HSE06 run on C32H16B2Co2O8 (P-1), uniaxial strain ε = +2.4% along [100] finished: theoretical smallest valence-to-conduction band gap at the same k-point = 2.735 eV
r2SCAN run on K2SCl4I2 (I4/mmm) finished: theoretical smallest valence-to-conduction band gap at the same k-point = 1.700 eV
rev-vdW-DF2 run on Ba2BiTaO6 (C2/m), +2% uniaxial strain along [100], other dimensions held finished: theoretical smallest valence-to-conduction band gap at the same k-point = 2.689 eV [measured: Ba2BiTaO6 (R-3): band gap = 3.2 eV (film, 40 nm, optical absorption)]
r2SCAN run on Cs2HgSe2 (C2/m), ε_biax = +2.4% in the (001) plane finished: theoretical smallest valence-to-conduction band gap at the same k-point = 1.948 eV [measured: Cs2HgSe2 (Pbam): optical gap = 3.0 eV (at an unstated temperature, by diffuse reflectance, on a powder)]
HSE06+D3 run on helium (Im-3m), at 2 GPa finished: theoretical smallest valence-to-conduction band gap at the same k-point = 21.86 eV
DD-r²SCANH run on C10H8I2N2Pt (C2/c), at 1.5 GPa finished: theoretical smallest valence-to-conduction band gap at the same k-point = 3.293 eV
QSGW run on HfPdPb (F-43m) finished: theoretical smallest valence-to-conduction band gap at the same k-point = 1.623 eV
HSE06 run on BaScAuTe3 (Cmcm), -2.4% biaxial strain in the (001) plane, other dimensions held finished: theoretical smallest valence-to-conduction band gap at the same k-point = 1.075 eV, total energy per atom referenced to zero strain = 12.33 meV atom⁻¹, mean in-plane stress σ_∥ (positive = tensile) = -2.881 GPa